α-Si3N4: calculated and measured properties

### Band gap
| source | value | notes |
|---|---|---|
| lab | 5.6 eV | optical gap, powder, diffuse reflectance edge |
| LDA | 4.53 eV | calculated |
| PBEsol | 4.54 eV | calculated |
| r2SCAN | 5.34 eV | calculated |
| PBE0 | 6.83 eV | calculated |
| PBE | 4.66 eV | calculated |
| DD-PBE0 | 6.89 eV | calculated |
| optB88-vdW | 4.73 eV | calculated |
| B3LYP | 6.67 eV | calculated |
| HSE06 | 6.14 eV | calculated |
| GW (G0W0 from r2SCAN) | 7.01 eV | calculated |
| WC | 4.58 eV | calculated |
| GLLB-SC | 7.48 eV | calculated |
| MN15-L | 5.37 eV | calculated |
| mBJ | 6.12 eV | calculated |

### Density
| source | value | notes |
|---|---|---|
| lab | 3.19 g/cm³ | α, powder, X-ray density, X-ray diffraction |
| lab | 3.2 g/cm³ | α, 300 K |
| LDA | 3.205 g/cm³ | calculated |
| r2SCAN | 3.19 g/cm³ | calculated |
| derived from the RPA on the volume (on r2SCAN's orbitals) | 3.167 g/cm³ | calculated |
| PBE | 3.115 g/cm³ | calculated |
| SCAN | 3.2 g/cm³ | calculated |
| HSE06 | 3.19 g/cm³ | calculated |
| PBEsol | 3.16 g/cm³ | calculated |
| r2SCAN+rVV10 | 3.2 g/cm³ | calculated |

### Static dielectric constant
| source | value | notes |
|---|---|---|
| lab | 7.68 | α, CVD, at 35 GHz, density 3.15 g/cm3 |
| r2SCAN+D3(BJ)-ATM | 7.682 | calculated |
| PBE | 8.223 | calculated |
| r2SCAN | 7.7 | calculated |
| PBEsol | 8.258 | calculated |
| r2SCAN+D4 | 7.679 | calculated |

### Thermal expansion at 300 K
| source | value | notes |
|---|---|---|
| lab | 3 10⁻⁶/K | α, mean |
| lab | 3.1 10⁻⁶/K | α, ceramic, hot pressed |
| lab | 2.9 10⁻⁶/K | α, mean over 25-1000, printed as K but probably C |
| lab | 2.7 10⁻⁶/K | α, 273 to 1673 K |
| r2SCAN | 1.2 10⁻⁶/K | calculated |

### Volume
| source | value | notes |
|---|---|---|
| lab | 10.49 Å³/atom | diffraction |
| PBE | 10.68 Å³/atom | calculated |
| SCAN | 10.39 Å³/atom | calculated |
| PET-OMAD-S+D3(BJ) (machine-learned potential) | 10.4 Å³/atom | calculated |
| PET-MAD-S 1.6+D3(BJ) (machine-learned potential) | 10.35 Å³/atom | calculated |
| LDA | 10.35 Å³/atom | calculated |
| SevenNet-0 (machine-learned potential) | 10.67 Å³/atom | calculated |
| r2SCAN+rVV10 | 10.41 Å³/atom | calculated |
| non-SCC DFTB (tight binding) | 10.39 Å³/atom | calculated |
| GFN1-xTB (tight binding) | 11.43 Å³/atom | calculated |
| PBEsol | 10.53 Å³/atom | calculated |
| PET-OMat-S+D3(BJ) (machine-learned potential) | 10.48 Å³/atom | calculated |
| MACE-MPA-0 (machine-learned potential) | 10.64 Å³/atom | calculated |
| HSE06 | 10.42 Å³/atom | calculated |
| r2SCAN | 10.45 Å³/atom | calculated |

### Formation energy
| source | value | notes |
|---|---|---|
| lab | -828.9 kJ/mol, or -1.227 eV/atom | formation enthalpy, α |
| lab | -850.9 kJ/mol, or -1.26 eV/atom | formation enthalpy, α |
| r2SCAN+SOC | -1.28 eV/atom | calculated |
| HSE06 | -1.185 eV/atom | calculated |
| PET-MAD-S 1.6 (machine-learned potential) | -1.303 eV/atom | calculated |
| PBE | -1.06 eV/atom | calculated |
| SevenNet-l3i5+D3(BJ) (machine-learned potential) | -1.249 eV/atom | calculated |
| r2SCAN+D3(BJ)-ATM | -1.326 eV/atom | calculated |
| r2SCAN | -1.28 eV/atom | calculated |
| SevenNet-0 (machine-learned potential) | -1.15 eV/atom | calculated |
| PW91 | -1.218 eV/atom | calculated |
| PET-MAD-S 1.6+D3(BJ) (machine-learned potential) | -1.36 eV/atom | calculated |
| PBEsol | -1.219 eV/atom | calculated |
| r2SCAN+rVV10 | -1.339 eV/atom | calculated |
| LDA | -1.464 eV/atom | calculated |
| PET-OMat-S+D3(BJ) (machine-learned potential) | -1.279 eV/atom | calculated |

### Lattice constant c
| source | value | notes |
|---|---|---|
| lab | 5.617 Å | α, polycrystal, X-ray diffraction |
| lab | 5.622 Å | α |
| r2SCAN | 5.619 Å | calculated |
| LDA | 5.599 Å | calculated |
| HSE06 | 5.61 Å | calculated |
| PBE | 5.662 Å | calculated |
| PBEsol | 5.635 Å | calculated |

### Lattice constant a
| source | value | notes |
|---|---|---|
| lab | 7.748 Å | α, X-ray diffraction |
| lab | 7.752 Å | - |
| PBEsol | 7.774 Å | calculated |
| PBE | 7.812 Å | calculated |
| HSE06 | 7.742 Å | calculated |
| r2SCAN | 7.752 Å | calculated |
| LDA | 7.724 Å | calculated |

### Bulk modulus
| source | value | notes |
|---|---|---|
| lab | 228.5 GPa | α |
| lab | 248 GPa | α, polycrystal |
| MACE-MPA-0 (machine-learned potential) | 222.8 GPa | calculated |
| r2SCAN | 240 GPa | calculated |
| PBEsol | 227.2 GPa | calculated |
| r2SCAN+rVV10 | 241 GPa | calculated |
| PET-MAD-S 1.6 (machine-learned potential) | 224.5 GPa | calculated |
| PET-OMAD-S (machine-learned potential) | 218.4 GPa | calculated |

### Lattice thermal conductivity at 300 K
| source | value | notes |
|---|---|---|
| lab | 59 W/(m K) | thermal conductivity, 300 K |
| Boltzmann equation in the hybrid HSE06, by the Boltzmann equation in HSE06 | 145.4 W/(m K) | calculated |
| Boltzmann equation in r2SCAN | 154 W/(m K) | calculated |
| Boltzmann equation in PBEsol | 115.3 W/(m K) | calculated |
| r2SCAN | 150 W/(m K) | calculated |